Simulation summary

DFT-r2SCAN gives ZnFe2O4 (Imma) an energy of formation of -1.65 eV per atom. In experiments on ZnFe2O4 (Fd-3m), the formation enthalpy is -1188 kJ/mol, or -1.759 eV/atom (298.15 K, assessed experimental thermochemistry).

PET-OMAD-S (machine-learned potential) predicts that rock-salt mercuric sulfide (Fm-3m) has an energy of formation of -0.08 eV per atom. In the lab, HgS (phase not stated) shows a formation enthalpy of -58.16 kJ/mol, or -0.3014 eV/atom (298 K).

PET-OMAD-S (machine-learned potential) gives trigonal Sn6Se5Te (P-3m1) an energy of formation of -0.42 eV per atom.

BLYP predicts that AgCuCdSiS4 (I-4) has an energy of formation of -0.52 eV per atom.

DFT-PBEsol gives MgPd4Pt4 (I4/mmm) an energy of formation of -0.25 eV per atom.

PET-MAD-S 1.6 (machine-learned potential) predicts that Zr5As4 (P63/mcm) has an energy of formation of -1.15 eV per atom.

DFT-HSE06 predicts that tetragonal ordered In2BiSe0.5S0.5 (I-4m2) has an energy of formation of -0.22 eV per atom.

DFT-r2SCAN predicts that trigonal TaTi2O6 (P-31c) has an energy of formation of -3.16 eV per atom.

DFT-HSE06 gives RuW3Ni2Cu2Al8 (Fmmm) an energy of formation of -0.25 eV per atom.

r2SCAN+D3(BJ) gives hexagonal WRe2S4Se2 (P-6m2) an energy of formation of -0.46 eV per atom.

DFT-r2SCAN gives rhombohedral Nb2Ru3Sn2 (R3m) an energy of formation of -0.38 eV per atom.

DFT-r2SCAN predicts that orthorhombic SrBiF5 (Immm) has an energy of formation of -3.17 eV per atom.

vdW-DF2 predicts that orthorhombic MgGa2O4 (magnesium gallate) (Cmce) has an energy of formation of -2.32 eV per atom.

DFT-r2SCAN gives orthorhombic AgAlSTe (I212121) (remark: doubtful: it includes the strain energy of another functional's geometry) an energy of formation of -0.64 eV per atom.

MACE-MPA-0 (machine-learned potential) gives tetragonal FePdTi2 (P4/mmm) an energy of formation of -0.38 eV per atom.

RPA@r2SCAN predicts that LaPt (P63/mmc) has an energy of formation of -1.06 eV per atom. In the lab, LaPt (Cmcm) shows a formation enthalpy of -199 kJ/mol (298 K, high temperature calorimetry).

BEEF-vdW predicts that trigonal VSn4Se10 (P-3m1) (remark: doubtful: it includes the strain energy of another functional's geometry) has an energy of formation of -0.35 eV per atom.

DFT-r2SCAN gives Pb3ZnS3Se (R3m) (remark: doubtful: it includes the strain energy of another functional's geometry) an energy of formation of -0.59 eV per atom.

MS2 gives cubic K2TaRuO6 (Fm-3m) (remark: not the ground state; doubtful: it includes the strain energy of another functional's geometry) an energy of formation of -2.05 eV per atom.

DFT-PBEsol predicts that orthorhombic TaIr (Pmma) has an energy of formation of -0.58 eV per atom.

SG4 predicts that monoclinic ordered Cd0.75Zn0.25Se (C2/m) (remark: doubtful: it includes the strain energy of another functional's geometry) has an energy of formation of -0.43 eV per atom.

DFT-PBEsol predicts that trigonal ordered Ta0.5Nb0.5Ru2 (P-3m1) has an energy of formation of -0.10 eV per atom.

DFT-HSE06 predicts that orthorhombic BaGdGe2 (Cmcm) (remark: doubtful: it includes the strain energy of another functional's geometry) has an energy of formation of -0.73 eV per atom.

DFT-PBEsol gives orthorhombic NbAlCo2 (Amm2) an energy of formation of -0.27 eV per atom.